LiVSiO$_{4}$ (space group P4$_{1}$22) | r²SCAN+U | B$_{0}$ 176 GPa
FeTa$_{3}$O$_{6}$F$_{6}$ (space group P2$_{1}$/c) | r²SCAN+U+rVV10 | B$_{0}$ 31 GPa
LaCo$_{9}$Si$_{4}$ (space group I4/mcm) | DFT (r2SCAN) | B$_{0}$ 191 GPa
ordered In$_{0.5}$Ga$_{0.5}$Sb$_{0.5}$As$_{0.5}$ (space group P3m1) | r²SCAN+rVV10 | B$_{0}$ 54 GPa
filled skutterudite KFe$_{4}$Sb$_{12}$ | DFT (r2SCAN) | B$_{0}$ 67 GPa; vs experiment: bulk modulus = 77 GPa (filled skutterudite, 300 K, high-pressure synchrotron powder XRD)
Cr3Al2Ge (space group P-3m1) | DFT (r2SCAN) | B$_{0}$ 88 GPa
Mn$_{4}$Ni$_{3}$CuAs$_{4}$ (space group P$\bar{4}$3m) | DFT (r2SCAN) | B$_{0}$ 121 GPa
MgMo$_{3}$Co$_{4}$Ge$_{4}$ (space group P$\bar{4}$3m) | r²SCAN+rVV10 | B$_{0}$ 190 GPa